[HSE06] monoclinic cesium sodium copper phosphide (CsNaCuP) (P21/m), tin-for-phosphorus substitution, 1 of 8 replaced: substitution energy = 1.80 eV
[HSE06] rhombohedral perovskite lanthanum aluminum oxide, boron-for-aluminum substitution, 1 of 8 replaced: calculated largest gap near E_F = 5.034 eV, calculated electronic gap between occupied and empty levels = 5.034 eV; vs measured: undoped LaAlO3 (perovskite, R-3c): band gap = 5.6 eV
[LAK] A15 Nb3Ga (Pm-3n) (remark: doubtful: it includes the strain energy of another functional's geometry): ΔE_f = -0.21 eV per atom
[PBEsol] triclinic In5SnSb3Te (P1), magnesium-for-indium substitution (site 5 of 5), 1 of 15 replaced: calculated electronic gap between occupied and empty levels = 0.000 eV
[r2SCAN] orthorhombic tantalum niobium vanadium germanide (Ta2NbV3Ge4) (Amm2): DOS within ~0.4 eV of E_F = 0.668 states/eV per atom, mixing enthalpy with respect to P4/mbm TaNb2Ge2 and P4/mbm TaV2Ge2 = 13.94 meV per atom
[SCAN+rVV10] tetragonal silver zinc phosphate (AgZnPO4) (I-4), (100) surface plane, film thickness 7.7 Å: ionization potential = 7.12 eV
[r2SCAN] NbCo4Cu (F-43m), Zn substituting for Co, 1 in 16: DOS within ~0.4 eV of E_F = 0.869 states/eV per atom, near-E_F spin polarization = -41.60 %, max. atomic spin moment m_s = 1.727 Bohr magnetons
[optB88-vdW] BaIr4In6 (I-42m): DOS within ~0.4 eV of E_F = 0.648 states/eV per atom
[r²SCAN+rVV10] rhombohedral Nb2Mo3 intermetallic (R-3m), (0001) surface plane, film thickness 9.2 Å: DOS within ~0.2 eV of E_F = 0.967 states/eV per atom
[MACE-MPA-0 (machine-learned potential)] triclinic SrBi2HfSO5 (P1): volume = 18.3 A^3/atom
[PBEsol] trigonal Ni2Ga2Al intermetallic (P-3m1), (11-20) surface plane, film thickness 8.0 Å: electron work function = 4.78 eV
[LDA] tetragonal Ti4Nb4Zn intermetallic (I4/mmm), (100) surface plane, film thickness 4.7 Å: electron work function = 3.17 eV
[r2SCAN] monoclinic In3Al3N4As2 (Cm), neutral nitrogen monovacancy (next to 3 Al), supercell size: 36 atoms: DOS within ~0.4 eV of E_F = 0.183 states/eV per atom
[HSE06] TiAl (P3m1), Hf substituting for Ti (site 1 of 5), 1 in 20: substitution energy = 0.24 eV
[PET-OMat-S (machine-learned potential)] orthorhombic calcium zinc antimonide (Ca5Zn2Sb) (Fmmm), neutral zinc monovacancy (site 1 of 2), 32-atom simulation cell, with respect to the elemental phases: E_form = 0.83 eV
[HSE06] AlTiTaO6 (P42nm), (100) surface, 6.9 Å film: ionization potential = 8.96 eV
[OFR2] monoclinic calcium hafnium tantalum nitride (Ca3Hf2TaN6) (C2/m): DOS within ~0.4 eV of E_F = 0.160 states/eV per atom
[SOGGA] cubic HfRhCuZn intermetallic (F-43m), (110) surface plane, film thickness 10.9 Å: DOS within ~0.2 eV of E_F = 0.695 states/eV per atom
[rVV10] orthorhombic Cd6S5Se (C222), iodine-for-sulfur substitution (site 2 of 3), 1 of 10 replaced: calculated largest gap near E_F = 0.691 eV, calculated electronic gap between occupied and empty levels = 0.000 eV
[PBEsol] 3R-silver aluminum oxide, chromium-for-silver substitution, 7.69% Cr substitution (remark: doubtful): calculated largest gap near E_F = 0.598 eV; vs measured: undoped AgAlO2 (3-layer polytype, R-3m): band gap = 3.2 eV (powder, diffuse reflectance)
[HSE06] monoclinic tin silicide (SnSi2) (P2/m), nitrogen-for-silicon substitution (site 2 of 4), 1 of 16 replaced (remark: doubtful: it includes the strain energy of another functional's geometry): substitution energy = 1.51 eV
[r²SCAN+rVV10] orthorhombic niobium palladium silicide (NbPdSi) (Pnma): DOS within ~0.4 eV of E_F = 0.526 states/eV per atom
[vdW-DF-cx] monoclinic FeCoPt2 intermetallic (Cm), (010) surface plane, film thickness 4.0 Å (remark: doubtful: it includes the strain energy of another functional's geometry): surface formation energy = 2.72 J/m²
[HSE06] Y5P4Sb (R-3m), C substituting for P (site 1 of 2), 1 in 12: DOS within ~0.4 eV of E_F = 0.133 states/eV per atom
[PET-OMat-S (machine-learned potential)] rhombohedral silver indium diselenide (AgInSe2) (R-3m), (11-20) surface plane, film thickness 7.9 Å: surface formation energy = 0.09 J/m²
[AM05] rhombohedral Ta2Mo3 intermetallic (R-3m), (0001) surface plane, film thickness 4.6 Å (remark: doubtful: it includes the strain energy of another functional's geometry): surface formation energy = 3.67 J/m²
[r2SCAN] orthorhombic In4GaAs2Sb3 (Imm2), (100) surface plane, film thickness 8.9 Å: surface formation energy = 0.44 J/m²
[r2SCAN] orthorhombic Ag2CdGeS4 (Pna21), gold-for-cadmium substitution, 1 of 4 replaced: substitution energy = 2.21 eV
[r²SCAN+SOC] tetragonal SrScPd2Al intermetallic (I-4m2), gallium-for-aluminum substitution, 1 of 5 replaced: DOS within ~0.4 eV of E_F = 0.676 states/eV per atom
[PBEsol+DMFT] rutile vanadium(IV) oxide (P42/mnm): largest lasting magnetic moment of any d shell in the paramagnetic regime = 0.653 Bohr magnetons, highest instantaneous on-site magnetic moment of the d electrons = 1.573 Bohr magnetons, quasiparticle mass enhancement = 2.030
[r²SCAN+rVV10] monoclinic Ca2MgTl4Al2 intermetallic (C2/m): ΔE_f = -0.19 eV per atom
[r²SCAN+rVV10] orthorhombic cesium rubidium manganese oxide (Cs2RbMnO4) (Imm2), (100) surface plane, film thickness 15.7 Å: ionization potential = 3.06 eV